DFT results

monoclinic (P21/c) Hf0.5Zr0.5O2 with Se on 3.12% of the anion sites, zero pressure, one Hf16Zr16O62Se2 SQS by r2SCAN+rVV10 -> mean Z* of Hf 5.24 e, mean Z* of Zr 5.24 e, mean Z* of O -2.65 e, mean Z* of Se -1.81 e
the reaction Pt(CH3)3(Cp)* → Pt(CH2)(CH3)2(Cp)* + H* on Si-terminated PtSi(011) (axes b < a < c) by rev-vdW-DF2 (remark: this method puts whole depositions too far uphill) -> energy of reaction with all species adsorbed separately -2.20 eV
slab model of the monoclinic HfO2 (110) surface (P21/c, free-standing, 8 cation layers), F substituted for O at 2 F per O, 2 O replaced per 38 Å² on each face by r2SCAN+rVV10 (remark: not checked against measurements) -> mean cation q_Bader (cation layer 1 from the surface, two-face average) 2.68 e, mean cation q_Bader (cation layer 2 from the surface, two-face average) 2.67 e, mean cation q_Bader (cation layer 3 from the surface, two-face average) 2.66 e, mean cation q_Bader (cation layer 4 from the surface, two-face average) 2.65 e
SiH2Me2 adsorbed on α-cristobalite SiO2(101) with 4.9 single silanols per nm², undissociated, 0.61 molecules/nm² by r2SCAN+rVV10 -> Q_Bader(adsorbate), net 0.03 e, adsorption-induced vacuum level shift -0.05 eV
•N=Si2 center near the interface of Si4O5N2 on Si(001), 3.7 Å into the amorphous Si4O5N2 from interface 2, total charge 0, reaction: N-H → bare N + H on a nearby anion by RPBE (remark: one path at one site in one model; not checked against measurements) -> forward barrier height 2.74 eV, activation energy of the reverse reaction 0.27 eV, energy change of the reaction (products minus reactants) 2.47 eV
ordered Hf0.5Zr0.5O2 [Pc], (F_O + Al_Hf) complex, atomically ordered alloy, global-minimum geometry for each charge state q by HSE (remark: the supercell may bias an open shell's anisotropy; a charge isn't stable at this strain; not checked against measurements) -> ε(-1/-2) − E_VBM at -2% biaxial (001) strain 5.365 eV
5-atom nickel cluster on an unsupported MoS2 monolayer with one out of 16 upper-layer S atoms missing, lowest total energy among the structures sampled, no cluster-surface reaction by r2SCAN+rVV10 (remark: this method missed its lab check; rests on an intact structure that is metastable against reacting with the surface) -> E_f/atom, referenced to the bulk metal 1.20 eV, Eb/n relative to isolated gas-phase atoms (positive = bound) 3.65 eV
rutile TiO2, pseudomorphic (001) layer on MoO2, SG I-4, ideal rutile axes a ≤ b by DFT-LDA (remark: the same calculation in r2SCAN+rVV10 missed its lab check; r2SCAN+rVV10 missed a lab check of how strain shifts anatase's soft mode; undoped rutile TiO2 comes out much too soft) -> frequency of the soft mode polarized along a 138 1/cm, soft-mode frequency (E ∥ b) 138 1/cm, soft-mode frequency along the c axis 200 1/cm, fraction of the a-axis ionic permittivity due to the soft mode 0.46, relative weight of the soft mode in the phonon part of the permittivity (E ∥ b) 0.46, soft-mode dielectric strength normalised to the sum over all polar phonons (E ∥ c) 0.64
Cu2TiAl [Fm-3m] by r²SCAN -> a-axis lattice constant 5.9806 Å; vs experiment: a = 6.024 Å
BaPtGe3 (barium platinum germanide) [I4mm], r2SCAN lattice parameters and atomic positions by r²SCAN -> resistivity–mean free path product for transport along a, constant-λ approximation 16.6 ×10⁻¹⁶ Ω m², ρ₀λ product along c (constant mean free path approximation) 21.9 ×10⁻¹⁶ Ω m², ρλ (constant λ, from direction-averaged σ) 18.1 ×10⁻¹⁶ Ω m²
the gas-phase ion-pair formation e⁻ + SnCl2(py) → SnCl(py)⁺ + Cl⁻ + e⁻, py: pyridine by r2SCAN-D4//ωB97X-D3(BJ) (remark: not checked against measurements) -> 0 K thermochemical limit for the reaction 6.34 eV
amorphous InGaO_x (In/Ga = 1/2), O atom (neighbours Ga at 1.83 Å (which has 4 O), Ga at 1.86 Å (4 O), Ga at 1.94 Å (3 O); 3.0 Å from the defect) at an O vacancy (charge 0; the missing O was bonded to 1 In and 2 Ga; nearest metals Ga at 1.6 Å, Ga at 1.7 Å, In at 2.2 Å, In at 3.3 Å and Ga at 3.5 Å) by r²SCAN (remark: not checked against measurements; a learned potential made the glass; with the core hole its sign may differ) -> ΔEB(O 1s, initial state) with respect to the pristine-film O average 0.14 eV, O 1s binding energy shift without final-state effects, relative to the same atom in the absence of the defect -0.24 eV
amorphous InGaZnO4 cooled from the melt at 270 K/ps, O atom (bonded to 1 In, 1 Ga and 2 Zn; to 1 In, 1 Ga and 1 Zn without the defect; 3.95 Å from the defect) at an O vacancy holding one H (charge +1; as H on metal; the missing O was bonded to 1 In, 1 Ga and 2 Zn; nearest metals Ga at 1.9 Å, Zn at 2.0 Å, In at 2.1 Å, Zn at 2.6 Å and Ga at 3.5 Å) by LAK on r2SCAN geometries (remark: such values missed their lab check; a learned potential made the glass) -> oxygen-17 quadrupolar coupling C_Q 1.39 MHz
gas-phase reaction Ru(EtCp)Et(CO)2 + NH3 → Ru(EtCp)(NH2)(CO)2 + C2H6 by r2SCAN-D4//PBE0-D3(BJ) (remark: not checked against measurements; the barrier from the reactants' complex may be much higher) -> one-step enthalpic barrier at 298 K, measured from the isolated reactants 204.8 kJ/mol
clean Cu(111), reaction C8H17S* → C8H17* + S* at a full inhibitor layer of 1-octanethiol (bound by OctSH → C8H17S* + ½ H2; 6.1 per nm²), lateral cell area: 1.48 nm² by rev-vdW-DF2//r2SCAN+rVV10 (remark: r2SCAN+rVV10 missed its lab check on layers' densities and losses) -> ΔE‡ 1.43 eV
CoSi (cobalt silicide) [P2_13], Ge randomly substituted for Si, defect-to-lattice-site ratio 12.0:100, corresponding to 24% of the silicon positions by r2SCAN on PBEsol geometries -> Fermi-level DOS per atom 0.18 states/(eV atom)